DFT results

Crystal	Symmetry	Case	Theory	Remark	Result	lab value
Co₅Ni	P4/mmm, #123	-	PET-OMat-S (machine-learned potential)	-	Hill-averaged shear modulus GH 96.54 GPa; VRH Young's modulus 243.3 GPa; c11 333.1 GPa; c12 45.59 GPa; c13 130.7 GPa; c33 242.9 GPa	-
KZnSH	R3̄m, #166	-	DFT-PBEsol	-	static k value 8.0	-
ZrV₂Al₂	P4/mbm, #127	-	DFT (r2SCAN)	-	N(E) within ~0.2 eV of EF 0.842 states/eV per atom	-
Sr₃Al₂As₃P	C2, #5	-1.2% uniaxial strain parallel to [100]	DFT (r2SCAN)	without LO-TO splitting	highest phonon wavenumber at q = 0 (without LO–TO splitting) 389 cm^-1	-
CoCuAl₂	Pmc2₁, #26	-	DFT (r2SCAN)	-	average volume per atom 12.3 Å³/atom	-
NbAs	I4₁md, #109	-2% equibiaxial strain in (110)	DFT (LDA)	without LO-TO splitting	highest phonon wavenumber at q = 0 (without LO–TO splitting) 311 cm^-1	unstrained NbAs (non-centrosymmetric body-centred tetragonal (NbAs type), I41md): highest zone-centre phonon 268.2 cm⁻¹ (single crystal, 300 K, polarized micro-Raman)
SrZnAsH	P3m1, #156	-	DFT (LDA)	-	lowest Γ-point phonon frequency excluding acoustic modes (imaginary reported as negative) 125.9 cm^-1	-
Zn3NF3	Pm-3m	-	DFT-PBEsol	-	bulk modulus K 140 GPa	-
LaRuZn	P6̄m2, #187	-	PET-OMAD-S (machine-learned potential)	-	average volume per atom 20.9 Å³/atom	-
Cu2AsTe	P-6m2	-	MACE-MPA-0 (machine-learned potential)	-	lowest Γ-point phonon frequency excluding acoustic modes (imaginary reported as negative) 72.30 cm^-1	-
Sb₂CrO₂Se₃	I4/mmm, #139	-	DFT-PBEsol	without LO-TO splitting	highest phonon wavenumber at q = 0 (without LO–TO splitting) 437 cm^-1	-
Tl₂YbCl₄	I4/mmm, #139	-	DFT-PBEsol	-	enthalpy of formation -1.53 eV per atom	-
LaAuSi₂	R3̄m, #166	keeping the LaRhSi₂ lattice	DFT-PBEsol	-	resistivity ρ at 300 K 29.7 μΩ cm	-
TaW₂MoAs₄	Amm2, #38	-	PET-MAD-S 1.6 (machine-learned potential)	-	enthalpy of formation -0.15 eV per atom	-
Lu₃GeS₂	P3̄m1, #164	keeping the Sc₃GeS₂ lattice	DFT (r2SCAN)	-	basal-plane ρe-ph at 300 K 25.45 μΩ cm; phonon-limited electrical resistivity ρc at 300 K 29.58 μΩ cm; electron-phonon coupling constant λ 0.358; 300 K electron mean free path 7.485 nm	-
H₂HgF₄	C2/m, #12	-	optB88-vdW	-	lowest Γ-point phonon frequency excluding acoustic modes (imaginary reported as negative) 97.09 cm^-1	-
ScGa₂AlN₄	P3m1, #156	-4.5% equibiaxial strain in (0001)	OFR2	-	ΔE vs. the undeformed cell 59.64 meV/atom; average in-plane normal stress (+ tensile, − compressive) -18.81 GPa	-
In₃Ga₂B₂P₇	R3m, #160	-	PET-OMAD-S (machine-learned potential)	without LO-TO splitting	highest phonon wavenumber at q = 0 (without LO–TO splitting) 706 cm^-1	-
K4InI5	I4/m	-	DFT-PBEsol	-	Debye characteristic temperature from elastic data 124.6 K	-
Na₃SH	Pm3̄m, #221	-	DFT (LDA)	-	VRH Poisson's ratio 0.202; isotropic aggregate VP 5.826 km s⁻¹; vt (polycrystal) 3.562 km s⁻¹; Debye characteristic temperature from elastic data 464.9 K	-
CaMgAu₂	C2/m, #12	-	PET-OMat-S (machine-learned potential)	-	average volume per atom 22.3 Å³/atom	-
Al₄PAs₂Sb	P4̄m2, #115	-	hybrid DFT (HSE06)	-	effective mass of electrons 0.30 m₀	-
Hf₂TiSiO₈	Cmm2, #35	-	DFT (r2SCAN)	-	calculated density 7.224 g/cm^3; average nearest-neighbor distance ⟨dNN⟩ 1.892 Å; a 6.491 Å; unit-cell edge length b 6.544 Å; c-axis lattice parameter 6.071 Å; average nearest-neighbor distance at the 6-coordinate Ti site 1.972 Å	-
cubic LaH₂	-	+1% equibiaxial strain in (110)	HISS	-	average volume per atom 15.3 Å³/atom	unstrained LaH2 (Fm-3m): volume 15.09 Å³/atom (diffraction)
hcp Cd	P63/mmc	at 3 GPa	DFT-PBEsol	without LO-TO splitting	highest phonon wavenumber at q = 0 (without LO–TO splitting) 111 cm^-1	-
NaCl-type SrO	-	+1.5% uniaxial strain parallel to [001]	DFT (r2SCAN)	-	calculated density 4.938 g/cm^3; average nearest-neighbor distance ⟨dNN⟩ 2.577 Å; shortest Sr nearest-neighbour distance 2.577 Å; maximum first-shell bond length around strontium 2.624 Å; ⟨ε⊥⟩ -0.300 %	unstrained SrO (Fm-3m): density 4.9 g/cm³
ScYAl₂N₄	P2/m, #10	-	DFT-PBEsol	without LO-TO splitting	highest phonon wavenumber at q = 0 (without LO–TO splitting) 676 cm^-1	-
ZnTe	P6₄22, #181	+1.2% equibiaxial strain in (112̄0)	hybrid DFT (HSE06)	without LO-TO splitting	highest phonon wavenumber at q = 0 (without LO–TO splitting) 184 cm^-1	unstrained ZnTe (zinc blende, F-43m): highest zone-centre phonon 177 cm⁻¹ (single crystal, 300 K, off-resonance Raman)
Na₄AuIBrCl	P2/m, #10	-	SevenNet-l3i5 (machine-learned potential)	-	Hill-averaged shear modulus GH 8.67 GPa; VRH Young's modulus 22.23 GPa; highest Gamma-point phonon wavenumber of the calculated cell 176.7 cm^-1; VRH Poisson's ratio 0.282; isotropic aggregate VP 2.707 km s⁻¹; vt (polycrystal) 1.490 km s⁻¹	-
Al₂NP	P4̄m2, #115	-0.8% uniaxial strain parallel to [100]	DFT (r2SCAN)	-	ΔE vs. the undeformed cell 0.520 meV/atom; uniaxial stress (tension positive) -1.377 GPa	-
KLuSe₂	P3̄m1, #164	-	hybrid DFT (HSE06)	-	calculated min. direct gap 3.474 eV	-
Rb₃TaSeTe₃	R3m, #160	-	hybrid DFT (HSE06)	-	calculated band gap 2.18 eV	-